First-principles data

MACE-MPA-0 (machine-learned potential) predicts that monoclinic Pd2Pt2GeSi3 (Pm, monoclinic) has a formation energy of -0.58 eV per atom.
r2SCAN predicts that monoclinic Co2NiSe4 has a density of 7.145 g/cm³, a mean distance to the nearest neighbour of 2.377 Å, a lattice constant a of 12.12 Å, a lattice constant b of 3.536 Å, a lattice constant c of 6.111 Å and a β of the conventional cell of 119.0 °.
revTPSS gives tetragonal Ca3AsBrCl2 (P4/mmm, tetragonal) a hole mass (harmonic mean over directions) of 0.414 m_e.
r2SCAN predicts that Nb2SnO6 (C2/c) has a calculated band gap of 1.93 eV. Experimentally, it has an optical gap of 2.33 eV (roughly, with about 2.45 eV in most powders from a flux, at an unstated temperature, by diffuse reflectance).
r2SCAN predicts that tetragonal CoRu8 (I4/mmm, tetragonal) (same cell size and shape as Fe8Co) has a calculated band gap of 0.00 eV.
HSE06 predicts that orthorhombic lanthanum sesquioxide (Pnma, orthorhombic) (-0.5% (100) biaxial strain) has a calculated band gap of 3.82 eV. Experiment gives unstrained La2O3 (P-3m1) a band gap of 5.4 eV.
HSE06 predicts that trigonal PtVSe2Te2 (P-3m1, trigonal) (remark: doubtful: it includes the strain energy of another functional's geometry) has a formation energy of -0.52 eV per atom.
r²SCAN+rVV10 predicts that L12 Ni3Fe (Pm-3m) has a formation energy of -0.13 eV per atom.